First-principles data

rev-vdW-DF2 predicts that half-Heusler TaIrSn has a theoretical bandgap energy of 0.96 eV. Experiment gives it an optical gap of 2.4 eV (diffuse reflectance).
EV93 predicts that pyrite-type CdO2 has a theoretical bandgap energy of 1.90 eV.
HSE predicts that BaSrCdAs2 (space group Cmc21) (on the lattice of BaSrMgAs2) has a theoretical bandgap energy of 1.24 eV.
HSE predicts that WP2 (space group Cmc2_1) (biaxially strained by +2% in the (100) plane, cell otherwise fixed) has a theoretical bandgap energy of 0.00 eV. When unstrained WP2 (Cmc21) is measured, the band gap is 0 eV (a metal, no gap).
GGA-PBEsol gives ordered MgSe0.5Te0.5 (space group P3m1) a theoretical bandgap energy of 1.70 eV.
HSE gives B5Bi2As2Sb (space group R3m) (biaxially strained by +2% in the (0001) plane, cell otherwise fixed) a theoretical bandgap energy of 0.82 eV.
AM05 predicts that Cu has a theoretical bandgap energy of 0.00 eV. Experiment gives Cu (Fm-3m) a band gap of 0 eV (a metal, no gap).
HSE06+D3(BJ) gives TaSe2 (space group R-3m) (uniaxially strained by -0.75% along [11-20]) a theoretical bandgap energy of 0.00 eV. Experiment gives unstrained TaSe2 (2H, P63/mmc) a band gap of 0 eV (a metal, no gap).
MGGAC predicts that GeS2 (space group I-42d) (+2.4% isotropic strain within the (110) plane) has a theoretical bandgap energy of 3.63 eV. As measured, unstrained GeS2 (phase not stated) has a band gap of 3.4 eV.
GGA-PBEsol gives Pb3SSeTe (space group P3m1) a theoretical bandgap energy of 0.33 eV.
HSE gives CrTe2 (space group Cmcm) a theoretical bandgap energy of 0.00 eV.
r2SCAN0 gives SnSi2 (space group P3m1) (+2.4% biaxial strain in the (0001) plane) a theoretical bandgap energy of 1.24 eV.
MS-PBEl gives CaInAsO (space group P6_3mc) a theoretical bandgap energy of 1.02 eV.
rev-vdW-DF2 predicts that RaSr2Se3 (space group P-3m1) (+1% biaxial strain in the (11-20) plane) has a theoretical bandgap energy of 2.08 eV.
ωB97X predicts that chalcopyrite ZnSnN2 (space group I-42d) has a theoretical bandgap energy of 5.91 eV.
HSE gives BaAgBiSe3 (space group P21/m) a theoretical bandgap energy of 1.52 eV.
HISS gives RbBeCl3 (space group Cmc21) (+0.8% uniaxial strain along [001]) a theoretical bandgap energy of 7.38 eV.
HSE predicts that NaLiCdO2 (space group C2/m) has a theoretical bandgap energy of 2.45 eV.
AM05 predicts that BeZn3Se3Te (space group R3m) has a theoretical bandgap energy of 0.81 eV.
PBEsol+DMFT gives W2RuPt (space group Pmmm) a theoretical bandgap energy of 0.00 eV.
TPSS gives CaPtGeSi2 (space group Fmm2) a theoretical bandgap energy of 0.00 eV.
HSE gives BaSr2S3 (space group Immm) a theoretical bandgap energy of 3.30 eV.
HSE gives NaLuAs2O7 (space group C2) (same cell size and shape as NaScAs2O7) a theoretical bandgap energy of 5.87 eV.
DD-RSH-CAM gives orthorhombic SiS2 a theoretical bandgap energy of 5.14 eV.